First-principles data

## A15 Cr3Pt (Pm-3n)
GGA-PBEsol results
atomic volume: 12.3 Å3/atom
experiment: volume 13.08 Å³/atom (diffraction)